As3Ga5InSb3 [P3m1, No. 156], +2.4% biaxial strain in the (0001) plane
functional: PET-MAD-S 1.6 (machine-learned potential)
mean atomic volume: 27.8 A^3/atom

alpha-P2Zn
functional: r2SCAN
mean atomic volume: 19.7 A^3/atom
measured: volume = 19.99 Å³/atom (diffraction)

HfIr4Ti3Y2 [C222, No. 21], +1.6% uniaxial strain along [100]
functional: OFR2
mean atomic volume: 19.6 A^3/atom

AlMgZn [I4mm, No. 107]
functional: HSE06
mean atomic volume: 17.6 A^3/atom

KLaSSe [R3m]
functional: r2SCAN
mean atomic volume: 30.8 A^3/atom

Sc3HfZr2P6 [C2/m]
functional: PBEsol
mean atomic volume: 17.8 A^3/atom

GaAl2BN4 [I-4], -3% biaxial strain in the (001) plane
functional: r2SCAN
mean atomic volume: 9.1 A^3/atom

O12Sc6W [R-3, No. 148]
functional: r2SCAN
mean atomic volume: 11.3 A^3/atom
measured: volume = 11.66 Å³/atom (diffraction)

Ga4La2MgNi4Sc [C2/m, No. 12]
functional: PET-OMat-S (machine-learned potential)
mean atomic volume: 18.5 A^3/atom

Cu2Ta [Immm, No. 71]
functional: rVV10
mean atomic volume: 14.4 A^3/atom

NbO4W [P2/m, No. 10]
functional: BEEF-vdW
mean atomic volume: 13.1 A^3/atom

AuMgTiZn [F-43m, No. 216]
functional: HSE06
mean atomic volume: 16.6 A^3/atom